1. Na3Bi2SbTe6 in C2/m: r2SCAN+D3(BJ) average electronic part of the relative permittivity 12.49, directionally averaged long-wavelength refractive index 3.534
2. Mg2BN2Br in C2/c, under an applied pressure of 8 GPa: LDA average electronic part of the relative permittivity 3.977, directionally averaged long-wavelength refractive index 1.994
3. Tl2HSI in P4mm: AK13 average electronic part of the relative permittivity 4.477, directionally averaged long-wavelength refractive index 2.116
4. Ca7MgSeSTe6 in Pm: r²SCAN average electronic part of the relative permittivity 4.449, directionally averaged long-wavelength refractive index 2.109
5. SrBe2P2 in P-3m1: GGA-PBEsol (remark: doubtful) average electronic part of the relative permittivity 10.16, direction-averaged lattice contribution to the thermal conductivity at 300 K 16.75 W/m·K, lattice thermal conductivity perpendicular to the c axis at 300 K 19.83 W/m·K, κ_ph ∥ c at 300 K 10.59 W/m·K, average κ_L at 300 K (isotopically pure) 16.84 W/m·K, directionally averaged long-wavelength refractive index 3.188
6. ordered InTe0.5S2.5 in P1: r²SCAN average electronic part of the relative permittivity 5.859, directionally averaged long-wavelength refractive index 2.421
7. SrCuTeF in P4/nmm, under uniaxial strain of +2.4% in the [100] direction, other dimensions fixed: GGA-PBEsol (remark: doubtful) average electronic part of the relative permittivity 6.950, directionally averaged long-wavelength refractive index 2.636
8. Zn2HfSnO6 in P2_1/c: r²SCAN average electronic part of the relative permittivity 4.464, directionally averaged long-wavelength refractive index 2.113
9. Mg2SnPbS2Se2 in Cm, uniaxially strained by -2% along [001]: GGA-PBEsol (remark: doubtful) average electronic part of the relative permittivity 11.11, directionally averaged long-wavelength refractive index 3.334
10. α-PbO2-type TiO2: PBEsol+U average electronic part of the relative permittivity 6.608, directionally averaged long-wavelength refractive index 2.571; vs experiment: TiO2 (anatase, I41/amd): refractive index 2.55 (in air); TiO2 (rutile, P42/mnm): electronic permittivity 7.37 (weighted mean over directions)
11. ordered Mg0.4Zn0.6S in Imm2: GGA-PBEsol average electronic part of the relative permittivity 5.229, directionally averaged long-wavelength refractive index 2.287
12. MgGeZn2S4 in Pmm2: GGA-PBEsol average electronic part of the relative permittivity 5.466, directionally averaged long-wavelength refractive index 2.338
13. Y2ScInN4 in Cmmm, under biaxial strain of +2.4% in the (001) plane: GGA-PBEsol (remark: doubtful) average electronic part of the relative permittivity 10.42, directionally averaged long-wavelength refractive index 3.228
14. K2MgZn2Se4 in C2/m: r²SCAN average electronic part of the relative permittivity 4.747, directionally averaged long-wavelength refractive index 2.179
15. AuGaS2 in I-42m: GGA-PBEsol average electronic part of the relative permittivity 7.000, directionally averaged long-wavelength refractive index 2.646, birefringence (n_e − n_o) -0.111
16. HfSn3S7Se in R3m: GGA-PBEsol (remark: doubtful) average electronic part of the relative permittivity 8.994, direction-averaged lattice contribution to the thermal conductivity at 300 K 2.319 W/m·K, lattice thermal conductivity perpendicular to the c axis at 300 K 2.098 W/m·K, κ_ph ∥ c at 300 K 2.762 W/m·K, average κ_L at 300 K (isotopically pure) 2.337 W/m·K, directionally averaged long-wavelength refractive index 2.999
17. KLi2SbSeS3 in Cm: GGA-PBEsol average electronic part of the relative permittivity 4.978, directionally averaged long-wavelength refractive index 2.231
18. Cs2K2OAt2 in I4/mmm, in the Cs2Rb2OAt2 lattice: SG4 (remark: doubtful) average electronic part of the relative permittivity 3.230, directionally averaged long-wavelength refractive index 1.797
19. Sr4Sb2O in I4mm, +1.2% biaxial strain in the (001) plane: r2SCAN+D3(BJ)-ATM average electronic part of the relative permittivity 7.153, directionally averaged long-wavelength refractive index 2.675
20. Bi2O2Se in Immm: GGA-PBEsol (remark: doubtful) average electronic part of the relative permittivity 10.18, directionally averaged long-wavelength refractive index 3.191; vs experiment: Bi2O2Se (I4/mmm): electronic permittivity 13.3 (single crystal, in the basal plane, infrared reflectivity fit)
21. zinc blende CdTe in F-43m, [001]–[110] shear strain: +2.25%: r²SCAN (remark: doubtful) average electronic part of the relative permittivity 7.535, direction-averaged lattice contribution to the thermal conductivity at 300 K 6.412 W/m·K, average κ_L at 300 K (isotopically pure) 6.546 W/m·K, directionally averaged long-wavelength refractive index 2.745; vs experiment: unstrained CdTe (F-43m): thermal conductivity 7.5 W/(m K) (300 K), refractive index 2.75 (at 1400 nm); unstrained CdTe (zincblende, F-43m): electronic permittivity 7.1 (300 K)
22. SrO3 in Aea2: BLYP average electronic part of the relative permittivity 2.985, directionally averaged long-wavelength refractive index 1.728
23. Na2LiBrI2 in Cmcm: GGA-PBEsol average electronic part of the relative permittivity 3.535, directionally averaged long-wavelength refractive index 1.880
24. ZnGa2Se3S in Cm: GGA-PBEsol (remark: doubtful) average electronic part of the relative permittivity 7.697, directionally averaged long-wavelength refractive index 2.774